Computed values

GGA-PBE run on Cd2WMoO8 [P2], +2.4% uniaxial strain along [001], other dimensions held (remark: doubtful) finished: hole effective mass (harmonic mean over directions) = 1.979 m_0
GGA-PBEsol run on TiIn [P4/mmm] finished: density of electronic states g(E) within roughly 0.2 eV on either side of the Fermi level = 0.830 states/eV per atom, Fermi-surface average of v_F = 3.580 10⁵ m/s, G_VRH = 62.11 GPa, Young's modulus (Voigt–Reuss–Hill average) = 156.6 GPa, elastic stiffness coefficient c11 = 189.7 GPa, elastic stiffness coefficient c12 = 59.92 GPa
revPBE run on TiPdSi2 [P21/m], (100) biaxial strain, ε = -0.8% finished: density of electronic states g(E) within roughly 0.2 eV on either side of the Fermi level = 0.343 states/eV per atom
GGA-PBE run on LaY2LuO6 [P3m1] finished: heat of formation = -3.4 eV/atom
GW (G₀W₀@PBE) run on HfZrGe2O8 [I-4] finished: calculated smallest direct gap = 5.909 eV
HSEsol run on tiemannite (HgSe), pressure: 1 GPa finished: calculated band-gap energy = 0.0 eV; vs lab value: HgSe (F-43m) at ambient pressure: band gap 0.0 eV (zero-gap material)
GGA-PBE run on TaWSe4, atomically thin sheet finished: WF = 5.3 eV
GGA-PBE run on Ba2Bi2O5 [P21/c], (001) biaxial strain, ε = -2.4% finished: volume = 19 Å^3/atom
MACE-MPA-0 (machine-learned potential) run on willemite-II Si3N4 [I-43d], pressure: 3 GPa finished: volume = 10 Å^3/atom; vs lab value: Si3N4 (P63/m) at ambient pressure: volume 10.39 Å³/atom (150 K, diffraction)
SevenNet-0 (machine-learned potential) run on MgZn2O3 [Cm], +2.4% equibiaxial strain in (100), other strain components zero finished: E_strain = 12.08 meV per atom, average in-plane stress (tensile positive) = 6.230 GPa
r2SCAN+D3(BJ) run on InI [Cmcm] finished: electron effective mass = 0.25 m_0
DFT-LDA run on CdMgSe2 [Cm], at the lattice parameters of CdMnSe2 finished: hole effective mass (harmonic mean over directions) = 0.321 m_0
GGA-PBEsol run on HfZr3O8 [I-42m], pressure: 12 GPa finished: volumetric change = -5.352 %
PBE+D3(BJ) run on MgZn3O4 [R-3m] finished: calculated band-gap energy = 1.4 eV; vs lab value: MgZn3O4 (alloy, P63mc): band gap 3.83 eV (film, optical absorption)
GGA-PBE run on chromatite (CaCrO4) finished: calculated smallest direct gap = 2.366 eV
GGA-PBEsol run on wurtzite InP [P63mc] (remark: without LO-TO splitting) finished: maximum zone-center phonon frequency (no LO-TO splitting) = 327 cm⁻¹; vs lab value: InP (zinc blende (B3), F-43m): highest zone-centre phonon 306.9 cm⁻¹ (confocal micro-Raman)
PET-MAD-S 1.6 (machine-learned potential) run on Co2NBr [P-4m2] (remark: without LO-TO splitting) finished: maximum zone-center phonon frequency (no LO-TO splitting) = 660 cm⁻¹
DFT-LDA run on HfGeSi4N8 [R3m], (10-10) biaxial strain, ε = -2% finished: electron effective mass = 0.39 m_0
GGA-PBEsol run on L12 Co3Pt, pressure: 15 GPa finished: volume = 11 Å^3/atom
DFT-LDA run on GeBi2Sb2Te7 [P-3m1], -3% strain applied along the [11-20] axis finished: E_strain = 5.636 meV per atom, tension-positive uniaxial stress = -1.967 GPa
PBE+D3 run on Al2NP [P3m1], pressure: 15 GPa finished: volume = 13 Å^3/atom
optB88-vdW run on ZrTe2 [P-3m1] finished: density of electronic states g(E) within roughly 0.2 eV on either side of the Fermi level = 0.329 states/eV per atom, Fermi-surface average of v_F = 5.236 10⁵ m/s
MACE-MPA-0 (machine-learned potential) run on PbBaZr2O6 [P4/mmm] finished: heat of formation = -3.0 eV/atom
GGA-PBE run on Pd6MnO8 [Fm-3m] finished: volume = 12 Å^3/atom